r²SCAN gives Y3ScCu4 [Im-3m] (+1% biaxial strain in the (111) plane) an average DOS within approximately ±0.2 eV of the Fermi level of 0.601 states/eV per atom, an E_strained − E_unstrained of 1.733 meV per atom and a mean in-plane stress σ∥ (positive = tensile) of 1.383 GPa. GGA-PBEsol gives NaLaZr₂O₆ [Imm2, No. 44] (ε = +2% along [010], all other strain components zero) a wavenumber of the lowest-lying optical phonon at the Brillouin zone centre (negative if imaginary) of -37.43 1/cm, an orientationally averaged electronic relative permittivity εr,∞ of 4.835 and a directionally averaged long-wavelength refractive index of 2.199. PET-OMAD-S (machine-learned potential) predicts that TiWAl6 [P4/mmm] (-2.4% biaxial strain in the (001) plane, other dimensions held) has a wavenumber of the lowest-lying optical phonon at the Brillouin zone centre (negative if imaginary) of 131.9 1/cm. GGA-PBE predicts that Nb₂CN [Imma, No. 74] (ε = +1% along [100], all other strain components zero) has a calculated electronic band gap of 0.00 eV. r²SCAN predicts that Li2MnFeF7 [Imm2] has a net spin moment of 0.00 μ_B/atom. r2SCAN+D3(BJ) gives Sb₄Se₃Te₃ [P2/m, No. 10] (remark: doubtful: it includes the strain energy of another functional's geometry) a formation enthalpy of -0.19 eV atom⁻¹. HSE06@PBE predicts that AuAlAsI [R3m] has a calculated direct band gap of 1.670 eV. PBE+U gives cubic PbHfO3 [Pm-3m] a cell volume per atom of 14.3 A^3/atom. Experiment gives PbHfO3 (Pbam) a volume of 14.12 Å³/atom (diffraction). GGA-PBEsol predicts that NaCl-type LaSb has an average DOS within approximately ±0.2 eV of the Fermi level of 0.156 states/eV per atom and a mean Fermi speed of 5.184 10⁵ m/s. r²SCAN predicts that MgCdZnO₃ [Cm, No. 8] has a unit-cell edge length a of 12.34 Å, a b-axis length of 3.341 Å, a lattice parameter c of 7.998 Å, a D_calc of 5.215 g/cc, an average nearest-neighbor distance of 2.001 Å and an angle β between the conventional lattice vectors a and c of 105.0 degrees. HSE06@PBE gives MgZnTe2 [P3m1] (+1.5% biaxial strain in the (11-20) plane) a calculated electronic band gap of 2.02 eV. GGA-PBE predicts that Nb3Mo5N8 [Cm] (+1.6% uniaxial strain along [100]) (remark: doubtful: the differences between the cells may be largely numerical noise or rounding) has an average DOS within approximately ±0.4 eV of the Fermi level of 0.452 states/eV per atom. r²SCAN predicts that MnCoNi6 [P4/mmm] has an average DOS within approximately ±0.2 eV of the Fermi level of 0.872 states/eV per atom, a spin polarization P close to the Fermi level of -62.93 % and a largest atomic spin magnetic moment of 3.629 μB. revPBE gives PdNi₆ [Immm, No. 71] a net spin moment of 0.62 μ_B/atom. HSE gives rutile MgF₂ [P4₂/mnm, No. 136] a calculated electronic band gap of 9.34 eV. In experiments on it, the optical gap is 11.8 eV (single crystal). GFN1-xTB (tight binding) predicts that PbSi4CGe4 [R3m] has a cell volume per atom of 21.7 A^3/atom. WC gives BaMgSi [P4/nmm, No. 129] a cell volume per atom of 27.5 A^3/atom. Experiment gives BaMgSi (P4/nmm) a volume of 27.88 Å³/atom (diffraction). LDA gives Ti₂CN [Pmm2, No. 25] (+1.2% isotropic strain within the (100) plane) a calculated electronic band gap of 0.00 eV. TPSS predicts that WMoPdSi₃ [Amm2, No. 38] has a calculated electronic band gap of 0.00 eV. GGA-PBE predicts that Ga₃YN₄ [P3m1, No. 156] has a cell volume per atom of 13.5 A^3/atom. r²SCAN predicts that CdZn₅Te₆ [P3m1, No. 156] has a calculated electronic band gap of 1.48 eV. GGA-PBE predicts that Na₃BiSe₃ [P2₁3, No. 198] (at p = 2 GPa) has an orientationally averaged effective hole mass (harmonic average) of 1.153 m₀. PBE+D3(BJ) predicts that Ti₃S₄Te₂ [P-3m1, No. 164] has an average DOS within approximately ±0.2 eV of the Fermi level of 0.412 states/eV per atom. GGA-PBE predicts that face-centered cubic Nb has a cell volume per atom of 18.7 A^3/atom. As measured, Nb (Im-3m) has a volume of 17.98 Å³/atom (diffraction). MACE-MPA-0 (machine-learned potential) predicts that Ru₃Fe₃S₈ [R-3m, No. 166] has a formation enthalpy of -0.30 eV atom⁻¹. GGA-PBEsol predicts that 21R-SiC [R3m] (+4.5% uniaxial strain along [0001], other dimensions held) has an average nearest-neighbor distance of 1.901 Å, a minimum first-shell distance around Si of 1.901 Å and a longest Si–neighbour distance in the first coordination sphere of 1.964 Å. PBE+D3 predicts that GaInAsBi [P3m1, No. 156] has a wavenumber of the lowest-lying optical phonon at the Brillouin zone centre (negative if imaginary) of 27.18 1/cm. r²SCAN predicts that rock-salt TiN [Fm-3m] (+1.5% uniaxial strain along [001]) has a wavenumber of the lowest-lying optical phonon at the Brillouin zone centre (negative if imaginary) of 476.5 1/cm. GGA-PBEsol gives Cd₂OS [P3m1, No. 156] (+1.2% isotropic strain within the (0001) plane) a unit-cell edge length a of 3.877 Å, a lattice parameter c of 6.229 Å, a D_calc of 5.589 g/cc, an average nearest-neighbor distance of 2.277 Å, a minimum first-shell distance around Cd of 2.177 Å and a longest Cd–neighbour distance in the first coordination sphere of 2.518 Å. GW (G₀W₀@PBE) predicts that SnSiO₄ [F-43m, No. 216] has a calculated electronic band gap of 5.77 eV. GGA-PBEsol predicts that MnCoSn₂ [Fm-3m, No. 225] (-2.4% (111) biaxial strain, out-of-plane dimension fixed) (remark: not the ground state) has an average nearest-neighbor distance of 2.673 Å, a minimum first-shell distance around Mn of 2.676 Å and a longest Mn–neighbour distance in the first coordination sphere of 2.727 Å. MACE-MPA-0 (machine-learned potential) gives Ag₂AuNbO₄ [P-6m2, No. 187] a formation enthalpy of -0.91 eV atom⁻¹.